First-principles data

* AgBiS2 (P-4m2), on the lattice of AgInS2: r2SCAN (remark: without LO-TO splitting) highest zone-center phonon 312 cm⁻¹
* Nb2PdS4Se2 (#12): HSE12s density of states within about 0.2 eV of the Fermi level 0.144 states/eV per atom
* AgSbF6 (R-3), at 3 GPa: PBEsol+D3(BJ) volume 13.1 Å³ per atom; vs experiment: AgSbF6 (Ia-3) at ambient pressure: volume = 14.70 Å³/atom (diffraction)
* tetragonal BaO2 (I4/mmm), +4.5% shear strain between [001] and [110]: OFR2 computed band gap 2.33 eV